Zn4SO3 in #215, F_O, 1/12 substitution / SevenNet-l3i5 (machine-learned potential) / energy of substitution -0.9 eV
TiHfGe2Si2 in #22, C_i^{0}, 36-atom supercell, elemental reference states / rev-vdW-DF2 (remark: doubtful: it includes the strain energy of another functional's geometry) / defect formation enthalpy ΔH_f 1.5 eV
Al3GaO6 in #146 / DFT-PBE / a-axis length 4.871 Å / lattice parameter c 13.24 Å
silver indium tungstate (AgInW2O8) in #13 / DFT-r2SCAN / computed E_g 2.3 eV [experimental value: AgInW2O8 (P2/c): band gap 3.12 eV (nanostructure, UV-vis diffuse reflectance)]
tungsten disulphide (WS2) in #194, V_S^{0}, simulation box of 24 atoms / HSE06@PBE / computed max. energy gap near E_F 0.939 eV / computed HOMO-LUMO gap 0.939 eV [experimental value: undoped WS2 (layer-type, P63/mmc): band gap 1.35 eV]
(100) TiSrBaO4 surface in #107, 5.9 Å slab / DFT-PBEsol / computed minimum direct band gap 2.038 eV
BaH2 in Pnma, (100) surface, 13.3 Å film / DFT-r2SCAN / ionization energy 5.0 eV
(110) bcc gold surface, 6.9 Å slab / PW91 / computed E_g 0.0 eV [experimental value: bulk Au (phase not stated): band gap 0 eV (a metal, no gap)]